{"formula": "ordered MoS0.5Te1.5", "sg": "P3m1", "xc": "PBE0", "calculated minimum direct band gap [eV]": 1.526}
{"formula": "ZrTaWN3", "sg": "P3m1", "case": "10 GPa", "xc": "r2SCAN", "atomic volume [Å³ per atom]": 10.6}
{"formula": "B2 AlRu", "sg": "Pm-3m", "xc": "SCAN", "atomic volume [Å³ per atom]": 13.0, "experiment": "volume 13.39 Å³/atom (diffraction)"}
{"formula": "CoAuB2", "sg": "Amm2", "xc": "MACE-MPA-0 (machine-learned potential)", "wavenumber of the lowest-lying optical phonon at the Brillouin zone centre (negative if imaginary) [cm^-1]": -32.92}
{"formula": "RbOs2O6 beta-pyrochlore", "case": "+3% (001) biaxial strain", "xc": "PET-OMat-S (machine-learned potential)", "atomic volume [Å³ per atom]": 15.5, "experiment": "unstrained RbOs2O6 (Fd-3m): volume 14.34 Å³/atom (2 K, diffraction)"}
{"formula": "ordered In0.5Al0.5Sb", "sg": "P-4m2", "case": "+2.4% [001] uniaxial strain", "xc": "PBEsol", "atomic volume [Å³ per atom]": 31.8}
{"formula": "AuPdSn2", "sg": "P-3m1", "case": "on the lattice of AuCuSn2", "xc": "PBE", "DOS within ~0.2 eV of EF [states/eV per atom]": 0.468, "⟨vF⟩ [10⁵ m/s]": 8.083}
{"formula": "Ba2NbTiO6", "sg": "P4/mmm", "case": "+2% biaxial strain in (110), no Poisson relaxation", "xc": "PBEsol", "DOS within ~0.2 eV of EF [states/eV per atom]": 0.214, "elastic strain energy [meV/atom]": 12.69, "average in-plane stress (σxx + σyy)/2 (tensile > 0) [GPa]": 7.667}